DFT results

| Compound | Space group | experiment | Functional | Result |
|---|---|---|---|---|
| La₂Ag₄Zn₃Al | No. 115 | - | r2SCAN | nearest neighbours (Ag–Zn) 2.57 Å; nearest neighbours (Ag–Al) 2.62 Å; nearest neighbours (La–Ag) 3.36 Å |
| LaTaN3 | C2/m | - | r2SCAN | electrons per atom (filled shells, N 2p) 3.9; band centre from the valence band top (filled shells, N 2p) -3.45 eV |
| BaMg₃In₂ | No. 12 | - | r2SCAN | permittivity at 633 nm (ε1) -4.4; permittivity at 633 nm (ε2) 21 |
| Li₆Mn₅O₁₀ | No. 8 | - | r2SCAN+U shifted to the HSE06 gap | refractive index at long wavelengths 2.02; electronic permittivity 4.08; refractive index at 589 nm 2.31; birefringence at long wavelengths 0.460; birefringence at 589 nm 1.042; onset of direct absorption at 1 per μm 2.31 eV |
| Y₃Al₃Si | No. 44 | - | r2SCAN | elastic constant (C44) 45.2 GPa; elastic constant (C55) 50.9 GPa; elastic constant (C66) 71.8 GPa |
| hexagonal Mn3Sn | P63/mmc | bulk modulus = 64.5 GPa (hexagonal kagome, antiferromagnetic, single crystal, 300 K, resonant ultrasound spectroscopy) | r2SCAN | bulk modulus 76 GPa |
| La₃Cu₃Ga₈ | No. 71 | - | r2SCAN | electrons per atom (filled shells, La 5d) 2.3; band centre from the Fermi level (filled shells, La 5d) -2.77 eV; electrons per atom (filled shells, La 4f) 0.2; band centre from the Fermi level (filled shells, La 4f) -1.91 eV; electrons per atom (filled shells, Cu 3d) 9.7; band centre from the Fermi level (filled shells, Cu 3d) -3.27 eV |
| Y₂RhSi₃ | No. 69 | - | r2SCAN | bulk modulus 113 GPa |
| Li₈CrS₆ | No. 185 | - | r2SCAN | hole mass (in the ab plane) 2.5 m_e; hole mass (along c) 1.9 m_e |
| C₁₆H₁₂N₂O₂ | No. 14 | - | r2SCAN+rVV10 | distance to the next valence band 0.00 eV |
| Rb₂NiI₅ | No. 107 | - | r2SCAN+U+rVV10 | magnetic moment 0.12 μB per atom |
| Ni₄Fe₄PdS₈ | No. 216 | - | r2SCAN | nearest neighbours (Ni–S) 2.18 Å; nearest neighbours (Fe–S) 2.24 Å; nearest neighbours (Pd–S) 2.54 Å |
| NbRhGa2 | P4/mmm | - | r2SCAN | states at the Fermi level 0.39 per eV per atom |
| Ca₂SnBr₆ | No. 166 | - | r2SCAN+rVV10 shifted to the HSE06 gap | onset of direct absorption at 1 per μm 3.30 eV; calculated onset above band gap 0.26 eV; onset of direct absorption at 10 per μm 4.22 eV; direct absorption at 589 nm 0.00 per μm; efficiency of an ideal solar cell 0.5 μm thick by direct absorption 1.9 % |
| Ca3Ag5Al6 | Pmmn | - | r2SCAN | volume 20.1 Å³ per atom |
| ScZr₂Ir₃ | No. 164 | - | r2SCAN | reflectance (450 nm) 36 %; reflectance (550 nm) 34 %; reflectance (633 nm) 46 %; reflectance (650 nm) 49 % |